Calculations on AuZn in P-6m2 with GGA-PBEsol yield a density of states within about 0.2 eV of the Fermi level of 0.385 states/eV per atom.
With DFT-LDA, we obtain for trigonal Li3LaSb2 in P-3m1 a volume of 21.6 Å³ per atom.
Calculations on monoclinic TiTaAl6 in C2/m with r²SCAN yield a lattice constant a of 9.375 Å, a lattice constant b of 3.823 Å, a lattice constant c of 7.650 Å, a density of 5.185 g/cm³, a mean distance to the nearest neighbour of 2.699 Å and a β of the conventional cell of 114.1 °.
Calculations on orthorhombic ordered Mg0.5Zn0.5S0.5Se0.5 in Pmm2 with HSE yield a calculated band gap of 3.15 eV.
With PET-OMAD-S (machine-learned potential), we obtain for Pb3SSe2 in C2/m a volume of 27.5 Å³ per atom.
Calculations on MgO in Fm-3m (+0.5% uniaxial strain along [111]) with DFT-LDA yield an energy relative to the unstrained cell of 0.260 meV/atom and a uniaxial stress, positive in tension of 1.806 GPa.
With HSE, we obtain for delafossite YCuO2 in R-3m (under uniaxial strain of +2% in the [11-20] direction, other dimensions fixed) a calculated smallest direct gap of 4.002 eV.
Calculations on tetragonal Ta3Au2 in I4/mmm with HSE yield a lowest optical phonon at the zone centre (negative if imaginary) of 95.98 cm⁻¹.
Calculations on rhombohedral CaCu4As2 in R-3m ([0001], [1-100] shear strain component = +4.5%) with PET-OMAD-S (machine-learned potential) yield an energy relative to the unstrained cell of 1.919 meV/atom and a shear stress of 0.896 GPa.
With HSE, we obtain for rhombohedral AgAlSe2 in R-3m a volume of 20.1 Å³ per atom. In experiments on AgAlSe2 (I-42d), the volume is 23.83 Å³/atom (diffraction).
Calculations on cubic CsRb2As in Fm-3m with HSE yield a formation energy of -0.27 eV per atom.
With GGA-PBEsol, we obtain for SbTe5 in P2/m (+3% biaxial strain in the (001) plane) a calculated band gap of 0.00 eV.
With HSE, we obtain for Pt3Pd3Ge2Si in Amm2 (remark: doubtful: it includes the strain energy of another functional's geometry) a formation energy of -0.72 eV per atom.
Calculations on trigonal Hg2Zn4S3Se3 in P3m1 with PET-OMAD-S (machine-learned potential) yield an elastic constant C44 of 20.29 GPa, a Poisson's ratio (Hill average) of 0.335, a longitudinal speed of sound in a polycrystal of 3.934 km/s, a transverse speed of sound in a polycrystal of 1.959 km/s and an elastic Debye temperature of 231.1 K.
With GAM, we obtain for low-cristobalite AlPO4 in C2221 a static dielectric constant of 3.9. In experiments on AlPO4 (phase not stated), the static permittivity is 3 (microwave dielectric ceramic).
With r²SCAN, we obtain for Sc3InN4 in Pmmm (+2.4% biaxial strain in the (010) plane, other dimensions held) a lowest optical phonon at the zone centre (negative if imaginary) of 109.2 cm⁻¹.
Calculations on Cd5S3Te2 in I-4m2 with Stillinger-Weber (force field) yield a shear modulus (Hill average) of 28.06 GPa, a Young's modulus (Hill average) of 71.16 GPa, an elastic constant C11 of 84.43 GPa, an elastic constant C12 of 27.95 GPa, an elastic constant C13 of 37.76 GPa and an elastic constant C33 of 85.52 GPa.
Calculations on hexagonal KMgSb in P6_3/mmc with DD-r2SCANH yield a calculated band gap of 1.99 eV.
With HSEsol+SOC, we obtain for rhombohedral ScTaP2 in R-3m a density of states within about 0.2 eV of the Fermi level of 0.301 states/eV per atom and a mean Fermi velocity of 6.102 10⁵ m/s.
Calculations on monoclinic RhPt5 in C2/m (under uniaxial strain of +3.6% in the [100] direction, other dimensions fixed) with r²SCAN yield a mean distance to the nearest neighbour of 2.755 Å, a shortest distance from Pt to its first shell of neighbours of 2.747 Å and a longest distance from Pt to its first shell of neighbours of 2.871 Å.
With DFT-LDA, we obtain for In2Si2S3O3 in P1 (+2% uniaxial strain along [001]) a calculated smallest direct gap of 1.736 eV.
Calculations on rhombohedral ordered Mg0.25Cd0.25Zn0.5O in R3m with N12 (remark: doubtful) yield a mean electronic relative permittivity of 4.634 and a long-wavelength refractive index (mean over directions) of 2.153.
With rev-vdW-DF2, we obtain for monoclinic InCdBiBr2Cl4 in C2 (remark: doubtful: it includes the strain energy of another functional's geometry) a formation energy of -1.07 eV per atom.
With r²SCAN, we obtain for WN2 in Fd-3m a lowest optical phonon at the zone centre (negative if imaginary) of 63.46 cm⁻¹.
Calculations on rhombohedral VMoC2 in R3m (same cell size and shape as TiMoC2) with r2SCAN+SOC yield a density of states within about 0.2 eV of the Fermi level of 0.532 states/eV per atom and a mean Fermi velocity of 3.474 10⁵ m/s.
Calculations on tetragonal TiAuAl in I4mm with r²SCAN yield a resistivity from phonons at 300 K (in the basal plane) of 18.86 μΩ cm, a resistivity from phonons at 300 K (along c) of 18.72 μΩ cm, an electron-phonon coupling constant λ of 0.352 and an electrons' mean free path at 300 K of 8.417 nm.
With WC, we obtain for hexagonal CdYAl in P6_3/mmc a density of states within about 0.2 eV of the Fermi level of 0.682 states/eV per atom.
With GGA-PBEsol, we obtain for InB2AlP4 in Pm a density of states within about 0.4 eV of the Fermi level of 0.085 states/eV per atom, a shear modulus (Hill average) of 56.96 GPa, a Young's modulus (Hill average) of 142.6 GPa, a highest zone-centre vibration of the computed cell of 717.2 cm⁻¹, a Poisson's ratio (Hill average) of 0.252 and a Vickers hardness (empirical estimate) of 8.600 GPa.
With r²SCAN, we obtain for monoclinic SnHfO3 in P2_1/m a calculated band gap of 2.02 eV.
Calculations on tetragonal Li3SbSe4 in I-42m with GGA-PBEsol yield a highest zone-centre vibration of the computed cell of 371.5 cm⁻¹.
Calculations on monoclinic ordered SrMgPdSn1.5Ge0.5 in C2 with PET-OMat-S (machine-learned potential) yield a transverse speed of sound in a polycrystal of 1.983 km/s and an elastic Debye temperature of 227.0 K.
Calculations on cubic ordered Mg0.25Zn0.75Se in P-43m (same cell size and shape as MgZn3S4) with r2SCAN+D4 yield a lowest optical phonon at the zone centre (negative if imaginary) of 39.62 cm⁻¹, a mean electronic relative permittivity of 5.784, a long-wavelength refractive index (mean over directions) of 2.405 and a birefringence (extraordinary less ordinary index) of 0.000.